Calculated properties

| formula | space group | case | expt. | theory | remark | result |
|---|---|---|---|---|---|---|
| CdO₇Si₂Zr | C2, monoclinic | [100] axis strained uniaxially by -1.5% | - | TPSS | - | calculated smallest valence-to-conduction band gap at the same k-point 4.077 eV |
| Bi2SnGeSb2Te8 | Pm | - | - | r2SCAN+rVV10 | doubtful | reciprocal of the direction-averaged inverse hole effective mass 0.121 m_0 |
| Al | R-3m | - | - | PBEsol | - | electronic DOS in a window of about ±0.4 eV centered on the Fermi energy 0.250 states/eV per atom |
| AlNbO₆Pb₂ | Fm3̄m, cubic | [110] axis strained uniaxially by +2.4% | - | HSE06 | - | density 8.631 g cm⁻³; average nearest-neighbour interatomic distance 2.104 angstrom; distance from aluminum to the closest atom in its first coordination shell 1.903 angstrom; maximum distance from Al to its first-shell neighbors 1.961 angstrom; mean ε_trans -0.606 % |
| CuNiSn | Imma, orthorhombic | pressure: 4.5 GPa | - | r2SCAN | - | electronic DOS in a window of about ±0.2 eV centered on the Fermi energy 0.520 states/eV per atom |
| KSc2NbO6 | C2/m | - | - | HSE06+BSE | - | lowest direct exciton binding energy 0.711 eV; lowest dipole-allowed exciton energy 4.205 eV; n at 589 nm including e–h interaction 2.188 |
| Ga₄O₈Ti | C2/m, monoclinic | - | - | r2SCAN | - | strong-absorption edge at α = 10 × 10⁴ cm⁻¹ 4.025 eV; R at 589 nm 12.53 %; refractive index at 589 nm 2.095; absorption index k at 589 nm 0.000; refractive index at 193 nm 2.012; absorption index k at 193 nm 0.620 |
| Ag₈Ni | I4/mmm, tetragonal | - | - | PBEsol | doubtful: two programs disagree under PBEsol | refractive index at 193 nm 0.997 |
| HfS₃ (hafnium trisulphide) | P2₁/m, monoclinic | - | - | rev-vdW-DF2 | - | reciprocal of the direction-averaged inverse hole effective mass 0.663 m_0 |
| CoCu₃ | Cmmm, orthorhombic | - | - | PET-OMat-S (machine-learned potential) | - | mean atomic volume 11.5 Å³/atom |
| tetragonal CaTiO3 | I4/mcm | - | - | WC | doubtful | electron effective mass 0.77 m_0 |
| AuH | P6₃mc, hexagonal | - | - | optB88-vdW | - | lowest q = 0 optical phonon frequency ν_opt (minus sign if imaginary) -32.83 cm⁻¹ |
| Pt₄Se₈TaTe₂ | P3m1, trigonal | - | - | rVV10 | - | electronic DOS in a window of about ±0.4 eV centered on the Fermi energy 0.378 states/eV per atom; polycrystalline shear modulus in the Voigt-Reuss-Hill approximation 25.61 GPa; Young's modulus (Voigt–Reuss–Hill average) 65.04 GPa; elastic stiffness coefficient c11 133.6 GPa; elastic stiffness coefficient c12 44.35 GPa; elastic stiffness coefficient c13 29.90 GPa |
| CuF₃Tl | Pm3̄m, cubic | - | - | TM | - | formation energy per atom -1.74 eV per atom |
| TiAu4 | I4/m | - | - | HISS | - | electronic DOS in a window of about ±0.2 eV centered on the Fermi energy 0.306 states/eV per atom |
| cubic perovskite potassium niobium oxide | - | [001] axis strained uniaxially by -1% | unstrained KNbO3 (Amm2): refractive index = 2.33 (at 633 nm) | HSE06+BSE | - | R at 589 nm 20.18 %; refractive index at 589 nm 2.631 |
| LiNbO₂ (lithium niobite) | P6₃/mmc, hexagonal | [112̄0] axis strained uniaxially by -2.4% | unstrained LiNbO2 (P63/mmc): a = 2.921, c = 10.459 Å (diffraction) | HSE06 | - | unit-cell edge length a 2.887 angstrom; unit-cell edge length c 10.45 angstrom; density 5.902 g cm⁻³; average nearest-neighbour interatomic distance 2.087 angstrom; distance from oxygen to the closest atom in its first coordination shell 2.081 angstrom; maximum distance from O to its first-shell neighbors 2.138 angstrom |
| RbMnS2 | I-4m2 | on the lattice of RbMnSe2 | - | SCAN+rVV10 | - | electronic DOS in a window of about ±0.2 eV centered on the Fermi energy 0.568 states/eV per atom; average electron speed at the Fermi level 2.683 10⁵ m/s; near-E_F spin polarization 100 %; max. atomic spin moment m_s 3.993 Bohr magnetons |
| CdClSbTe₂ | C2/m, monoclinic | - | - | HSE12 | without LO-TO splitting | highest Γ-point phonon frequency 200 cm⁻¹ |
| ZrSe₂ (zirconium(IV) selenide) | - | isolated sheet, at the lattice parameters of ZrS₂ | - | HSE06 | - | calculated bandgap energy 0.82 eV |
| BaHfAsPO8 | Cm | +0.8% biaxial strain in the (100) plane | - | B3LYP | - | calculated smallest valence-to-conduction band gap at the same k-point 6.729 eV |
| Mo₂S₈Zr | P3̄m1, trigonal | - | - | r2SCAN+D3(BJ) | - | unit-cell edge length a 7.216 angstrom; unit-cell edge length c 6.126 angstrom; density 3.243 g cm⁻³; average nearest-neighbour interatomic distance 2.199 angstrom |
| AsINi₂ | R3m, rhombohedral | pressure: 1 GPa | - | r2SCAN+rVV10 | - | volume strain ε_V -2.381 % |
| IrSnTe | P2₁/c, monoclinic | - | - | PBEsol | - | mean atomic volume 22.3 Å³/atom |